formula; symmetry; system; functional; remark; maximum zone-center phonon frequency (no LO-TO splitting) [cm-1]; observed
WSSe; P-3m1; -1.5% biaxial strain in the (0001) plane; PBE+D3(BJ); without LO-TO splitting; 427; WSSe (P3m1): highest zone-centre phonon 422 cm⁻¹ (film, 1 layer, 10 K, Raman)
anhydrous calcium sulfate (CaSO₄); F4̄3m; -; r2SCAN; without LO-TO splitting; 1126; CaSO4 (Cmcm): highest zone-centre phonon 1160 cm⁻¹ (Raman)
CuAu-type In₀.₅Ga₀.₅As; -; -; PBE+D3(BJ); without LO-TO splitting; 243; -
arsenous iodide (AsI₃); P6₃; same cell size and shape as PI₃; rev-vdW-DF2; without LO-TO splitting; 194; unstrained AsI3 (R-3): highest zone-centre phonon 216 cm⁻¹ (solid-state vibrational spectra)
indium mononitride (InN); -; +1.5% [11̄00] uniaxial strain; PBEsol; without LO-TO splitting; 557; InN (F-43m): highest zone-centre phonon 457 cm⁻¹ (film, Raman scattering)
CaLi₅; P6/mmm; -; PBE; without LO-TO splitting; 369; -
ordered Sn₀.₂₅Si₀.₇₅O₂; C2; -; PBEsol; without LO-TO splitting; 1161; -
hexagonal gadolinium sesquioxide; -; -; r2SCAN; without LO-TO splitting; 475; Gd2O3 (Ia-3): highest zone-centre phonon 569 cm⁻¹ (powder, Raman)
SnS2; I-42d; +2.4% biaxial strain in the (001) plane, other dimensions held; PBE; without LO-TO splitting; 334; unstrained SnS2 (P-3m1): highest zone-centre phonon 339 cm⁻¹ (single crystal, room-temperature far-infrared reflectivity)
ScGa₂AlN₄; P4̄2m; -; PBEsol; without LO-TO splitting; 692; -
ordered Mo₀.₃₇₅W₀.₆₂₅N; Cm; -; PET-OMat-S (machine-learned potential); without LO-TO splitting; 651; -
ordered Sn₀.₁₂₅Ge₀.₁₂₅Si₀.₇₅; P4̄2m; under 0.5 GPa; GFN1-xTB (tight binding); without LO-TO splitting; 450; -
SbCrN; P4/nmm; -; MACE-MPA-0 (machine-learned potential); without LO-TO splitting; 493; -
rutile titanium(IV) oxide; P4₂/mnm; -; PBE; without LO-TO splitting; 771; highest zone-centre phonon 826 cm⁻¹ (rutile, B2g, highest Raman-active mode)
BaNbO₃; P6₃/mmc; -; SevenNet-l3i5 (machine-learned potential); without LO-TO splitting; 638; -
NaSrIn₃P₄; P4̄3m; -; PET-OMAD-S+D3(BJ) (machine-learned potential); without LO-TO splitting; 378; -